Calculated properties

When rock-salt Al₀.₇₅Sc₀.₂₅N doped with 8.33 at.% Ga (cation basis) (zero stress, one Al₃₂Sc₁₂Ga₄N₄₈ special quasirandom structure (SQS)) is calculated with DFT (LDA), the lattice constant a is 4.150 Å.
When Hf/C co-substituted wurtzite AlN (8.33% of cation sites Hf, 8.33% of anion sites C) (zero stress, one Al₄₄Hf₄C₄N₄₄ special quasirandom structure (SQS)) is calculated with DFT (LDA) (remark: not checked against measurements), the lattice constant a is 3.158 Å and the lattice constant c is 4.905 Å.
We ran DFT-r2SCAN on B2 TiRh (Pm-3m) (remark: the lattice has imaginary phonons at 295 K in one or more functionals) and found that its lattice constant a is 3.0909 Å. Experiment gives it a = 3.126 Å (CsCl type, 1273 K, X-ray diffraction).
When polar orthorhombic (Pca21) HfO2 with Sc on 9.38% of the cation sites and P on 9.38% of the cation sites (stress-free, one quasi-random Hf26Sc3P3O64 cell) is calculated with DFT-r2SCAN (remark: not checked against measurements), the lattice constant a is 5.292 Å, the lattice constant b is 5.018 Å and the lattice constant c is 5.072 Å.
When polar orthorhombic (Pca21) HfO₂ with Sn on 6.25% of the cation sites (zero stress, one Hf₃₀Sn₂O₆₄ special quasirandom structure (SQS)) is calculated with DFT-PBEsol (remark: not checked against measurements), the lattice constant a is 5.234 Å, the lattice constant b is 5.017 Å and the lattice constant c is 5.045 Å.
When Ruddlesden-Popper-type Ba₃Zr₂O₇ ((001) film at -2% biaxial strain, space group Ccce, the ideal Ruddlesden-Popper cell's axes a ≤ b) is calculated with DFT-PBEsol (remark: not checked against measurements), the lattice constant a is 4.098 Å, the lattice constant b is 4.098 Å, the lattice constant c is 22.060 Å, the volume per formula unit is 185.24 Å³ and the mean bond angle at the anions that join octahedra is 169.3 degrees.
We ran r2SCAN+rVV10 on wurtzite GaN with 16.7% Zn and 16.7% Ge on the cation sublattice (zero stress, one Ga₃₂Zn₈Ge₈N₄₈ special quasirandom structure (SQS)) (remark: not checked against measurements) and found that its lattice constant a is 3.181 Å and its lattice constant c is 5.183 Å.
We ran DFT-r2SCAN on wurtzite ZnO with 25% Li and 25% In on the cation sublattice (zero stress, one Zn₂₄Li₁₂In₁₂O₄₈ special quasirandom structure (SQS)) (remark: not checked against measurements) and found that its lattice constant a is 3.324 Å and its lattice constant c is 5.115 Å.
When wurtzite Al0.75Sc0.25N with Y on 8.33% of the cation sites ((0001) film at -1% biaxial strain, one quasi-random Al32Sc12Y4N48 cell) is calculated with DFT-PBEsol (remark: not checked against measurements), the lattice constant a is 3.257 Å and the lattice constant c is 5.075 Å.
We ran DFT (LDA) on layered hexagonal (held flat) AlN with Yb on 16.7% of the cation sites (stress-free, one quasi-random Al40Yb8N48 cell) (remark: not checked against measurements) and found that its lattice constant a is 3.372 Å and its lattice constant c is 4.279 Å.
We ran DFT-r2SCAN on Li₂La₂Ge₃ (Cmcm) (axes a < c < b) and found that its lattice constant a is 4.551 Å, its lattice constant b is 19.029 Å and its lattice constant c is 7.039 Å. In the lab, it shows a = 4.531, b = 19.001, c = 7.008 Å (200 K, X-ray diffraction, on the paper's own axes).
When B1-phase GaN with Mg occupying 16.7% and Zr occupying 16.7% of cation sites (zero stress, one Ga₃₂Mg₈Zr₈N₄₈ special quasirandom structure (SQS)) is calculated with DFT (LDA) (remark: not checked against measurements), the lattice constant a is 4.280 Å.
We ran DFT (LDA) on polar orthorhombic (Pca21) HfO2 with Gd on 6.25% of the cation sites and compensating vacancies on 1.56% of the O sites ((111) film at 0% biaxial strain, one quasi-random Hf30Gd2O63 cell) (remark: not checked against measurements) and found that its lattice constant a is 5.194 Å, its lattice constant b is 4.998 Å and its lattice constant c is 5.035 Å.
When wurtzite AlN with Mg on 16.7% of the cation sites and Ti on 16.7% of the cation sites ((0001) film at -2% biaxial strain, one quasi-random Al32Mg8Ti8N48 cell) is calculated with r2SCAN+rVV10 (remark: not checked against measurements), the lattice constant a is 3.122 Å and the lattice constant c is 5.092 Å.
When a perovskite SrTiO₃ supercell of 4 formula units with 2 Sr replaced by Y and another 1 Sr removed (most stable of the arrangements considered, mechanically free, symmetry Pm, pseudocubic a, b, c from shortest to longest) is calculated with DFT-PBEsol (remark: not checked against measurements), the lattice constant a is 3.782 Å, the lattice constant b is 3.823 Å, the lattice constant c is 3.842 Å, the volume per formula unit is 55.53 Å³, the mean bond angle at the anions that join octahedra is 152.6 degrees and the largest deviation of a cell angle from 90° is 1.4 degrees.
When perovskite SrTiO3 with 2 Sc for Ti and 1 O vacancy in 8 formula units (lowest arrangement found, stress-free, space group Pm, pseudocubic axes a ≤ b ≤ c) is calculated with DFT (LDA) (remark: not checked against measurements; its symmetry isn't settled), the lattice constant a is 3.878 Å, the lattice constant b is 3.898 Å, the lattice constant c is 3.914 Å, the volume per formula unit is 59.17 Å³, the mean bond angle at the anions that join octahedra is 166.8 degrees and the largest deviation of a cell angle from 90° is 0.1 degrees.